Within DFT (r2SCAN), copper zinc tin sulphide [No. 82] is found to have a r2SCAN electronic dielectric constant of 9.28. Experiment gives it an electronic permittivity of 7 (room-temperature ellipsometry).
Cu2CdGeS4 [Pc] was studied in r2SCAN+rVV10, where its cell volume per atom equals 19.6 Å³ per atom. Measurements on Cu2CdGeS4 (Pmn21) find a volume of 19.85 Å³/atom (diffraction).
Within DFT (r2SCAN), Sc3CuGa2 [No. 164] is found to have a K0 of 89 GPa.
a (001)-oriented USbAs surface [No. 129] was studied in r2SCAN+rVV10, where its electron work function equals 4.89 eV.